HSE06+D3 gives the gallium sulfide GaS in R3̄m a theoretical smallest direct gap of 2.58 eV, a D_calc of 4.04 g/cc and an energy relative to competing phases of 6 meV atom⁻¹. As measured, GaS (3-layer polytype, R-3m) has a band gap of 2.55 eV (film, room-temperature photoluminescence). As measured, GaS (hexagonal (lamellar), P63/mmc) has a density of 3.86 g/cm³.
HSE06 hybrid DFT predicts that Cd5OS4 in I-4 has a theoretical smallest direct gap of 1.72 eV and a theoretical band gap with SOC of 1.70 eV.
PBE0 gives the barium scandium oxide Ba₃Sc₄O₉ in R3̄m a theoretical smallest direct gap of 6.02 eV, a theoretical band gap with SOC of 5.71 eV, a D_calc of 5.33 g/cc and an energy relative to competing phases of -10 meV atom⁻¹.
HSE06 hybrid DFT gives alpha-CaAlF₅ a theoretical smallest direct gap of 9.70 eV.
HSE06 hybrid DFT predicts that ordered Ga₀.₂₅Al₀.₇₅N in Pm has a theoretical smallest direct gap of 4.95 eV, a theoretical band gap with SOC of 4.95 eV, a D_calc of 4.04 g/cc and an energy relative to competing phases of 4 meV atom⁻¹. Experiment gives Ga0.25Al0.75N (alloy, wurtzite, P63mc) a band gap of 5.25 eV (film, 300 K, deep-UV photoluminescence).
HSE06 hybrid DFT gives the strontium copper scandium selenide SrCuScSe₃ in Cmcm a theoretical smallest direct gap of 1.82 eV.
r2SCANh gives titanite-type CaGe2O5 in C2/c a theoretical smallest direct gap of 4.52 eV, a theoretical band gap with SOC of 4.50 eV, a D_calc of 4.87 g/cc and an energy relative to competing phases of -10 meV atom⁻¹. Measurements on CaGe2O5 (phase not stated) find a density of 4.86 g/cm³.
HSE06 hybrid DFT gives Cu₂CdGeTe₂Se₂ in C2 a theoretical smallest direct gap of 0.79 eV and a theoretical band gap with SOC of 0.66 eV.
HSE06 hybrid DFT predicts that the barium lanthanum oxide Ba₂La₂O₅ in Cmce has a theoretical smallest direct gap of 4.67 eV, a theoretical band gap with SOC of 4.58 eV, a D_calc of 6.75 g/cc and an energy relative to competing phases of 54 meV atom⁻¹.
HSE06 hybrid DFT gives the potassium platinum arsenide K₂PtAs₂ in Cmcm a theoretical smallest direct gap of 1.12 eV, a D_calc of 4.89 g/cc and an energy relative to competing phases of -28 meV atom⁻¹.
HSE06 hybrid DFT gives olivine-type Ca₂GeO₄ a theoretical smallest direct gap of 5.57 eV, a D_calc of 3.54 g/cc and an energy relative to competing phases of -44 meV atom⁻¹. Measurements on it find a density of 3.53 g/cm³ (γ, olivine type).
HSE06 hybrid DFT predicts that Sr₃InSbO₇ in I4mm has a theoretical smallest direct gap of 3.46 eV, a D_calc of 5.81 g/cc and an energy relative to competing phases of 85 meV atom⁻¹.
HSE06 hybrid DFT predicts that ordered RuSe₀.₅S₁.₅ in P2₁ has a theoretical smallest direct gap of 1.77 eV.
r2SCAN meta-GGA gives Sn₂Sb₂Se₅ in P3̄m1 a theoretical smallest direct gap of 0.47 eV.
HSE06 hybrid DFT gives GaVO4 in Cmcm a theoretical smallest direct gap of 4.84 eV and a theoretical band gap with SOC of 4.76 eV.
HSEsol predicts that CuPt-ordered Ga₀.₅Al₀.₅As in R3m has a theoretical smallest direct gap of 1.74 eV, a theoretical band gap with SOC of 1.62 eV, a D_calc of 4.57 g/cc and an energy relative to competing phases of 3 meV atom⁻¹.
HSE06 hybrid DFT gives Mg4Sb2O9 in P-3c1 a theoretical smallest direct gap of 4.97 eV, a theoretical band gap with SOC of 4.93 eV, a D_calc of 5.00 g/cc and an energy relative to competing phases of -15 meV atom⁻¹.
HSE06 hybrid DFT predicts that the silver iodide AgI₄ in P1 has a theoretical smallest direct gap of 1.98 eV.
HSE06 hybrid DFT gives ordered ZnTe₀.₅Se₀.₅ in R3m a theoretical smallest direct gap of 1.47 eV, a D_calc of 5.38 g/cc and an energy relative to competing phases of 30 meV atom⁻¹. As measured, ZnTe0.5Se0.5 (alloy, F-43m) has a band gap of 2.3 eV.
HSE06 hybrid DFT gives the gallium tin telluride Ga₂SnTe in I4̄2d a theoretical smallest direct gap of 0.58 eV.
HSE06 hybrid DFT gives the copper zinc gallium selenide CuZnGaSe₃ in Cm a theoretical smallest direct gap of 1.19 eV.
HSE06 hybrid DFT predicts that olivine-type Cd₂GeO₄ in Pnma has a theoretical smallest direct gap of 2.84 eV and a theoretical band gap with SOC of 2.83 eV. As measured, it has a band gap of 3.15 eV (indirect).
r2SCAN+rVV10 predicts that In2SeS2 in I41md has a theoretical smallest direct gap of 2.11 eV.
HSE06 hybrid DFT gives Cd4GeSe6 in Cc a theoretical smallest direct gap of 1.66 eV. Experimentally, it has a band gap of 1.77 eV (single crystal, direct, photocurrent quantum yield spectra).
HSE06 hybrid DFT predicts that Rb2TiTeO6 in Fm-3m has a theoretical smallest direct gap of 2.72 eV.
HSE06 hybrid DFT gives Ti(NO₃)₄ in P2₁/c a theoretical smallest direct gap of 4.72 eV.
HSE06 hybrid DFT predicts that RbAgPS3 in P-1 has a theoretical smallest direct gap of 3.36 eV and a theoretical band gap with SOC of 3.24 eV.
HSE06 hybrid DFT gives the lithium barium thorium sulfide Li₂Ba₂ThS₅ in C2/m a theoretical smallest direct gap of 2.93 eV.
HSE06 hybrid DFT predicts that ZnIn₂GeN₄ in I4̄2m has a theoretical smallest direct gap of 1.54 eV.
HSE06 hybrid DFT gives the copper zinc gallium telluride CuZn₂GaTe₄ in I4̄2m a theoretical smallest direct gap of 1.70 eV.
HSE06 hybrid DFT gives ordered ZnTe₀.₂₅Se₀.₅S₀.₂₅ in I4̄2m a theoretical smallest direct gap of 2.41 eV.
HSE06 hybrid DFT predicts that the indium aluminum phosphide InAl₂P₃ in Cc has a theoretical smallest direct gap of 2.51 eV, a D_calc of 3.29 g/cc and an energy relative to competing phases of 5 meV atom⁻¹.